formula; symmetry; system; lab value; method; result
GaSiTaO6; P42nm; at 7.5 GPa; -; TPSS; computed band gap 2.51 eV
cubic strontium zirconium oxide; Pm-3m; P = 7.5 GPa; SrZrO3 (Pnma) at ambient pressure: volume = 13.79 Å³/atom (diffraction); DFT (PBE); volume 13.9 Å³ per atom
CoCr3S4Br4; -; two-dimensional structure, uniaxial ε = -1.2% along the shortest lattice translation; -; HSE06 hybrid DFT; largest spin moment on one atom 3.000 μB
GeC5; P3m1; +2.4% equibiaxial strain in (0001), other strain components zero; -; r2SCAN meta-GGA; "hole mass (harmonic mean over directions) 0.407 m_e; energy relative to the unstrained cell 18.80 meV/atom; mean in-plane stress, positive in tension 15.74 GPa"